Co3Ru (11-20) surface (P-6m2), film 3.8 angstroms in thickness / HISS / computed Eg 0.00 eV
MnCo5 (P4/mmm) / SevenNet-0 (machine-learned potential) / V/N 10.5 Å3/atom
RhNi3 (P63/mmc), (0001) surface, 8.2 Å film / PBEsol+DMFT / max. long-lived d moment (PM state) 0.471 μB / largest instantaneous d-shell magnetic moment 1.239 μB / m*/m_band 2.161
SnGe3Te4 (Amm2) / vdW-DF (remark: doubtful: the cell and its end members may not have kept one structure) / mixing energy relative to GeTe and SnTe in the I4/mmm structure 12.72 meV per atom
BaRu2Ge2 (Fddd) / DFT (PBEsol) / V/N 21.0 Å3/atom
SnSi3 (P-4m2), neutral Si vacancy (site 1 of 5), 24-atom cell, Sn-rich / BLYP (remark: doubtful: it includes the strain energy of another functional's geometry) / ΔEf 1.70 eV
U2N3 (P-3m1) / DFT (PBEsol) / V/N 13.1 Å3/atom [experimental value: volume = 13.82 Å³/atom (diffraction)]
VNbO4 (Cmm2), (100) surface, 13.1 Å film / GAM (remark: doubtful) / vacuum work function 4.53 eV